First-principles data

At the OFR2 level, Y2N in I4_1/amd, no. 141 shows a cell volume per atom of 20.3 Å³ per atom. According to MACE-MPA-0 (machine-learned potential), Mn4Pd3Ni in P4/mmm has a cell volume per atom of 14.6 Å³ per atom. According to PET-OMAD-S (machine-learned potential), Cu2SnTe3 in Imm2, no. 44 (+3% biaxial strain in the (010) plane) has a cell volume per atom of 29.1 Å³ per atom. In the lab, PbHfO3 (Pbam) shows a volume of 13.97 Å³/atom (diffraction). At the HSE level, PbHfO3 (lead hafnate) in C2/m, no. 12 shows a cell volume per atom of 15.3 Å³ per atom. Measurements on SiP (Cmc21) find a volume of 20.64 Å³/atom (293 K, diffraction). At the r2SCAN+rVV10 level, SiP (silicon phosphide) in C2/m, no. 12 shows a cell volume per atom of 20.7 Å³ per atom. According to r²SCAN, WAu5 in Cmmm has a cell volume per atom of 17.2 Å³ per atom. At the r²SCAN level, LuAlSi2O7 in C2, no. 5 shows a cell volume per atom of 10.8 Å³ per atom. According to Hartree-Fock+SOC, Mg2SnO4 (magnesium orthostannate) in C2/m, no. 12 has a cell volume per atom of 12.3 Å³ per atom. According to HISS, Ge3TaC in Pm-3m, no. 221 has a cell volume per atom of 14.8 Å³ per atom. Experiment gives unstrained Ba5P4 (Pnma) a volume of 32.10 Å³/atom (diffraction). According to r²SCAN, Ba5P4 in Cmce, no. 64 (+3% biaxial strain in the (001) plane) has a cell volume per atom of 34.3 Å³ per atom. According to DFT-LDA, In5As3SO2 in Pmm2 has a cell volume per atom of 25.5 Å³ per atom. According to r²SCAN, BaGa4Al3 in P4/mmm has a cell volume per atom of 21.6 Å³ per atom. At the r²SCAN level, CaMg2NP in P4/mmm, no. 123 shows a cell volume per atom of 16.5 Å³ per atom. At the GAM level, Ti3VRh2Pt2 in Fmmm, no. 69 (remark: not the ground state; doubtful) shows a cell volume per atom of 15.0 Å³ per atom. At the BEEF-vdW level, YLiSTe in R-3m, no. 166 shows a cell volume per atom of 25.4 Å³ per atom. According to GGA-PBEsol, anti-Ruddlesden–Popper Ca4As2O in I4/mmm, no. 139 has a cell volume per atom of 22.1 Å³ per atom. According to r2SCAN-L, Pt2AgGa in I4/mmm, no. 139 has a cell volume per atom of 15.7 Å³ per atom. According to MS-B86bl, D022 niobium trialuminide has a cell volume per atom of 16.0 Å³ per atom. At the PET-OMat-S (machine-learned potential) level, In4P3As in R3m shows a cell volume per atom of 27.2 Å³ per atom. According to HSE, Mg2C3 in Pnnm (-2.4% biaxial strain in the (001) plane) has a cell volume per atom of 12.2 Å³ per atom. According to MS-B86bl, TiVAlN in P-6m2, no. 187 has a cell volume per atom of 12.4 Å³ per atom. At the SCAN+rVV10 level, Ag2CdSiTe4 in I-42m shows a cell volume per atom of 30.6 Å³ per atom. According to HSE, Si2CSn in Fmm2, no. 42 has a cell volume per atom of 18.5 Å³ per atom. According to PET-OMat-S (machine-learned potential), Ti3Mn3Ir2RhSn3 in Imm2, no. 44 has a cell volume per atom of 15.1 Å³ per atom. According to r²SCAN, HfZr3Cu2 in P4mm, no. 99 has a cell volume per atom of 19.1 Å³ per atom. According to r²SCAN, Mo2RuIr5Al4 in I4/mmm, no. 139 (-1.6% uniaxial strain along [100]) has a cell volume per atom of 13.7 Å³ per atom. According to r²SCAN, CsZnTlF4 in I4mm, no. 107 (+1% uniaxial strain along [001]) has a cell volume per atom of 18.3 Å³ per atom. At the SevenNet-0+D3(BJ) (machine-learned potential) level, Bi2TaNbO8 in P2, no. 3 shows a cell volume per atom of 13.5 Å³ per atom. According to GGA-PBEsol, Rb2CaMgF6 in Fm-3m, no. 225 (at 3 GPa) has a cell volume per atom of 14.6 Å³ per atom. At the r²SCAN level, infinite-layer CaCuO2 (+1% biaxial strain in the (100) plane) shows a cell volume per atom of 11.8 Å³ per atom. According to LDA+SOC, Fr2CsH3 in I4/mmm, no. 139 has a cell volume per atom of 29.2 Å³ per atom. At the r²SCAN level, Mg2Bi3As in C2, no. 5 shows a cell volume per atom of 31.0 Å³ per atom.